Simulation summary

crystal  space group  system  theory  calculated band gap [eV]  observed
baddeleyite-type NbNO  P21/c  -  DFT-PBEsol  1.57  NbNO (P21/c): optical gap 2.1 eV (at an unstated temperature, on a film)
rhombohedral V₃Mo₃Pd₂  R32  -  DFT-HSE06  0.00  -
YNi2Si2  I4/mmm  -  r²SCAN+rVV10  0.00  -
SrH2SnO2BrCl  Cm  -  GW (G₀W₀@PBEsol)  4.28  -
Cu4Si  I4/m  +1.5% uniaxial strain along [001]  DFT-HSE06  0.00  -
orthorhombic ScPdAg  Cmcm  lattice fixed to that of ScPdZn  SCAN  0.00  -
B3N2P  Imm2  -  evGW0@r²SCAN  1.84  -
tetragonal ordered ZnSe₀.₂₅Te₀.₇₅  I4̄2m  -  DFT-HSE06  2.09  -
tetragonal ordered AlSb₀.₅As₀.₅  P4̄m2  2/2 SL  PBEsol+D3(BJ)  1.05  -
rhombohedral ordered Mg₀.₈Zn₀.₂S₀.₂Se₀.₈  R3m  -  PBE0  3.74  -
tetragonal ScZrO  P4/nmm  -  DFT-r2SCAN  0.00  -
LiZnPS4  I-4  -  r²SCAN0  4.81  band gap 3.38 eV (powder, optical gap)
monoclinic CdHg₅Se₂Te₄  C2  -  DFT-PBEsol  0.00  -
CoSb3  Im-3  at 1 GPa  DFT-PBEsol  0.30  CoSb3 (skutterudite, Im-3) at ambient pressure: band gap 0.23 eV
HfSn2S6  R-3  -  HSE06+D3  1.72  -
cubic CsK₂P  Fm3̄m  lattice fixed to that of RbK₂P  HSEsol  2.08  -